First-principles data

When chalcopyrite GaInP₂ in #122 (gap: HSE06, wavelength: 775, thickness: 500) is calculated with r2SCAN with independent particles and HSE06's gap, where absorption reaches 1 per μm, the photon energy at α = 1 × 10⁴ cm⁻¹ is 2.01 eV. We ran r2SCAN meta-GGA on the Ca₂PSb₃Si₂ (112̄) surface in #5 (remark: may be polar) and found that its surface energy per unit area is 0.57 J/m². We ran r2SCAN+U on Cu₂NiO₅Si in #12 (remark: without scattering by spins) and found that its a-axis lattice thermal conductivity κ_lat at room temperature (r2SCAN+U, phonon BTE) is 7.38 W/m·K, its lattice contribution to the thermal conductivity along b at room temperature (Peierls–Boltzmann equation, r2SCAN with a Hubbard U correction) is 5.82 W/m·K, its phonon thermal conductivity in the c direction at room temperature from the BTE with r2SCAN+U force constants is 10.64 W/m·K, its lattice thermal conductivity along the most conductive direction at room temperature (BTE, r2SCAN+U) is 10.99 W/m·K and its orientation-averaged κph at room temperature with all elements monoisotopic (Boltzmann transport, r2SCAN with a Hubbard U correction) is 7.11 W/m·K. Measurements on ZnCoFe4O8 (alloy, Fd-3m) find a band gap of 1.31 eV (diffuse reflectance). When ZnCoFe4O8 in F-43m is calculated with PBEsol+DMFT at 600 K with no U on the anions, the photon energy at α = 5 × 10⁴ cm⁻¹ for an insulator in DMFT is 3.3 eV, the DMFT absorption coefficient at 633 nm is 0.0 per μm, the reflectance at a wavelength of 633 nm from dynamical mean-field theory is 11 %, the paramagnetic band gap in the DMFT optical calculation is 2.5 eV and the DMFT-calculated solar absorptivity at a film thickness of 200 nm is 4.3 %. When Li₂SnTe₄Zn in #121 is calculated with r2SCAN+rVV10, the K0 is 31 GPa. When Ag₂CuFeO₄ in #10 (temperature: 300, grain: 1) is calculated with Boltzmann equation in r2SCAN+U (remark: without scattering by spins), the average lattice thermal conductivity at room temperature from the Boltzmann transport equation with r2SCAN+U is 21.76 W/m·K, the lowest directional κL at room temperature (r2SCAN+U, phonon BTE) is 17.11 W/m·K, the ratio of κph along the most conductive direction to that along the least conductive (300 K, Boltzmann equation, r²SCAN+U) is 1.78 and the average lattice thermal conductivity at room temperature for a grain size of 1 nm (BTE, r2SCAN+U) is 1.37 W/m·K. When the (130) surface of Mg2SiO4 in Cmc21 is calculated with r2SCAN meta-GGA, the surface energy per unit area is 0.88 J/m². When Ba₅Bi₃O₁₁ in #38 is calculated with r2SCAN meta-GGA, the volumetric mass density is 7.05 g/cm^3, the energy relative to the most stable decomposition products is 75 meV per atom, the energy of cohesion is 4.64 eV/atom and the Fermi-level density of states is 0.03 per eV per atom. When CaMg₁₄O₁₆Zn in #139 is calculated with HSE06 hybrid DFT, the volumetric mass density is 3.79 g/cm^3 and the energy relative to the most stable decomposition products is 39 meV per atom. We ran ensemble Monte Carlo (on r2SCAN's valleys corrected by HSE06, with an input set by hand) on AlAsSZn in #24 (bands: hse06, direction: fastest, kelvin: 300, field: 100, length: 50, height: 0.4) (remark: with an input chosen by hand) and found that its transient electron drift velocity averaged over the initial 50 nm at 100 kV/cm is 1.77 10⁷ cm/s and its Monte Carlo electron mobility along the field is 390 cm2/V·s. We ran r2SCAN meta-GGA on AlInNa₂Te₄ in #82 and found that its magnetic moment is 0.00 Bohr magnetons per atom. Measurements on FeRh (Pm-3m) find a Young's modulus of 170 GPa (measured Young's modulus). When FeRh in #166 is calculated with r2SCAN meta-GGA, the shear modulus is 102 GPa and the Young modulus is 265 GPa. We ran HSE06 hybrid DFT on BaBi₂O₆ in #162 and found that its highest principal lattice thermal conductivity at room temperature from the Peierls–Boltzmann equation with the HSE06 hybrid functional is 5.56 W/m·K. We ran r2SCAN+rVV10 on Sr3SbBr3 in Pm-3m and found that its volume per atom is 37.3 A^3/atom. When Al₃Zr₅ in #140 is calculated with r2SCAN meta-GGA (remark: the magnetic order is undecided), the magnetic moment is 0.32 Bohr magnetons per atom. We ran r2SCAN meta-GGA on cubic pyrochlore Ge₂O₇Y₂ and found that its magnetic moment is 0.00 Bohr magnetons per atom.